DFT results

At the AM05 level, Sc2PdAg (space group Fm-3m) shows an average volume per atom of 18.4 Å³/atom.
At the r2SCAN+D3(BJ) level, C18H10Cl2O2S2 (space group P-1) (at 1 GPa) shows an average volume per atom of 10.3 Å³/atom. When C18H10Cl2O2S2 (P-1) at ambient pressure is measured, the volume is 11.20 Å³/atom (130 K, diffraction).
At the HSE06+D3(BJ) level, TaSnSTe3 (space group P3m1, no. 156) shows an average volume per atom of 25.4 Å³/atom.
According to DFT (PBEsol), IrV7 (space group I4/mmm, no. 139) has an average volume per atom of 12.9 Å³/atom.